First-principles data

Task: estimate the GFN1-xTB (tight binding) result for Ge3Si5 [P3m1, No. 156].
Answer: cell volume per atom 22.8 Å^3/atom

Task: estimate the Stillinger-Weber (force field) result for CdHg3S3Se [Amm2, No. 38].
Answer: incompressibility 63 GPa

Task: estimate the PET-OMAD-S (machine-learned potential) result for Ge7Si3 [R3m, No. 160] (-3% [11-20] uniaxial strain, lateral dimensions fixed).
Answer: elastic strain energy 8.793 meV/atom and uniaxial stress (+ tensile, − compressive) -4.389 GPa

Q: What does MACE-MPA-0 (machine-learned potential) give for Ca3Cl2Cu2O4 [I4/mmm, No. 139] (biaxially strained by +0.5% in the (001) plane)?
A: The cell volume per atom is 15.0 Å^3/atom.

Q: What does PET-OMat-S (machine-learned potential) give for H2Lu [Fm-3m, No. 225] (lattice parameters set to LaH2 values)?
A: The arithmetic mean of the Voigt and Reuss shear moduli is 29.39 GPa, the VRH Young's modulus is 57.67 GPa, the second-order elastic constant C11 is 56.19 GPa, the second-order elastic constant C12 is -0.31 GPa, the second-order elastic constant C44 is 30.17 GPa and the Poisson's ratio (Voigt–Reuss–Hill average) is -0.019.

Q: What does PET-OMat-S (machine-learned potential) give for CdSSnTe [R3m, No. 160]?
A: The enthalpy of formation is -0.35 eV per atom.

Q: What does PBE give for MoSi6W2 [C222, No. 21] (biaxially strained by -0.5% in the (001) plane)?
A: The a-axis lattice constant is 4.593 Å, the lattice constant b is 7.965 Å, the lattice constant c is 6.659 Å, the ρ is 8.618 g/cm³, the ⟨d_NN⟩ is 2.577 Å and the shortest bond length from Si to its first coordination sphere is 2.571 Å.

Task: estimate the GW (G₀W₀@PBE) result for rock-salt LiBr [Fm-3m] (at 1.5 GPa).
Answer: calculated min. direct gap 7.371 eV
Experiment gives LiBr (rock salt, Fm-3m) at ambient pressure a band gap of 7.6 eV (mostly low-temperature values).

Q: What does HSE06@PBE give for O6Si2Sn [C2, No. 5]?
A: The calculated E_gap is 5.35 eV.

Task: estimate the PET-OMAD-S (machine-learned potential) result for Ge5Si2Sn [R3m, No. 160].
Answer: cell volume per atom 23.3 Å^3/atom

Task: estimate the PBEsol result for GeNi2ZnZr2 [Amm2, No. 38] (-2% [010] uniaxial strain).
Answer: DOS within ~0.4 eV of E_F 1.018 states/eV per atom and max. atomic spin moment m_s 0.001 Bohr magnetons

Task: estimate the revPBE result for cubic B12Sc.
Answer: DOS within ~0.4 eV of E_F 0.080 states/eV per atom

Q: What does r2SCAN give for O3SeSn2 [R-3m, No. 166]?
A: The incompressibility is 84 GPa.

Q: What does PET-OMat-S (machine-learned potential) give for AlAs5Ga2In2 [R3m, No. 160] (+1% [11-20] uniaxial strain)?
A: The elastic strain energy is 0.627 meV/atom and the uniaxial stress (+ tensile, − compressive) is 0.772 GPa.

Q: What does PBE give for B2CoCuEr [I-4m2, No. 119]?
A: The DOS within ~0.2 eV of E_F is 3.235 states/eV per atom, the spin polarisation of the electronic states near the Fermi level is -78.42 % and the max. atomic spin moment m_s is 2.607 Bohr magnetons.

Task: estimate the SCAN result for delta-TiH2 [Fm-3m].
Answer: cell volume per atom 7.0 Å^3/atom
In the lab, it shows a volume of 7.25 Å³/atom (diffraction).

Q: What does PBEsol give for α-CsI3Sn (-1.2% [111] uniaxial strain)?
A: The elastic strain energy is 0.250 meV/atom and the uniaxial stress (+ tensile, − compressive) is -0.140 GPa.

Task: estimate the PBE result for BiBr6Cs2Tl [Fm-3m, No. 225] (biaxially strained by +1.5% in the (001) plane).
Answer: elastic strain energy 1.886 meV/atom and average in-plane normal stress (+ tensile, − compressive) 0.466 GPa

Q: What does GFN1-xTB (tight binding) give for S2Zr [P2_1/c, No. 14]?
A: The cell volume per atom is 21.1 Å^3/atom.

Q: What does r2SCAN give for Hf2NiSi4Ti [Pm, No. 6]?
A: The a-axis lattice constant is 4.967 Å, the lattice constant b is 3.719 Å, the lattice constant c is 6.914 Å, the ρ is 7.585 g/cm³, the ⟨d_NN⟩ is 2.449 Å and the angle between the a and c axes of the conventional cell is 99.20 deg.

Q: What does LDA give for Ca2TiSnO6 [P4/mmm]?
A: The lowest Γ-point phonon frequency excluding acoustic modes (imaginary reported as negative) is -229.6 cm^-1.

Task: estimate the PBE+U result for F7NiPbRb [Cmcm, No. 63].
Answer: cell volume per atom 15.8 Å^3/atom

Q: What does PBE give for L12 AuPd3 (remark: doubtful)?
A: The Fermi-surface average of v_F is 2.462 10⁵ m/s.

Task: estimate the PBEsol result for CrB-type CaSi (under 2 GPa pressure) (remark: without LO-TO splitting).
Answer: highest phonon wavenumber at q = 0 (without LO–TO splitting) 398 cm^-1
As measured, CaSi (Cmcm) has a highest zone-centre phonon of 355.9 cm⁻¹ (film, micro-Raman at room temperature).